* LaGa3Al in I4mm, #107: PET-OMAD-S (machine-learned potential) (remark: doubtful: it relaxed to a cell whose proportions differ from the given one's by over 8%) volume 20.0 Å³ per atom
* HfZr2 in P6/mmm, #191: r2SCAN volume 22.6 Å³ per atom
* SrAuZnSi2 in I-4m2, #119: SevenNet-l3i5 (machine-learned potential) volume 19.6 Å³ per atom
* MgZn5STe3Se2 in Pm: SevenNet-l3i5+D3(BJ) (machine-learned potential) volume 25.4 Å³ per atom
* V5Ir in Cmmm: PBEsol volume 13.0 Å³ per atom
* ordered In0.75Ga0.25Te in Cm, #8: MACE-MPA-0+D3(BJ) (machine-learned potential) volume 33.8 Å³ per atom
* Sc2AlN3 in I4/mmm, #139: PET-OMat-S+D3(BJ) (machine-learned potential) volume 10.4 Å³ per atom
* MgPd2Cu in Fm-3m, #225: MACE-MPA-0 (machine-learned potential) volume 14.7 Å³ per atom
* AgCu3Al3 in R3m, #160: EAM (force field) volume 14.9 Å³ per atom
* CaGaAl2 in Pnma: PBEsol volume 21.3 Å³ per atom
* ilmenite-type CaSnO3: MACE-MPA-0 (machine-learned potential) volume 13.9 Å³ per atom [observed: volume 13.29 Å³/atom (diffraction)]
* ordered In0.75Ga0.25As in Amm2, #38: PET-MAD-S 1.6 (machine-learned potential) volume 28.4 Å³ per atom
* CsTlTaCl6 in P3m1, #156: MS1 volume 31.5 Å³ per atom
* Ta2Nb2As7P in P1: PET-OMat-S (machine-learned potential) volume 18.1 Å³ per atom
* Ti4V2Co5Ir in Cm, #8: PBEsol volume 12.8 Å³ per atom
* SnGe5Se3S3 in Cm, #8: PET-OMat-S (machine-learned potential) volume 23.3 Å³ per atom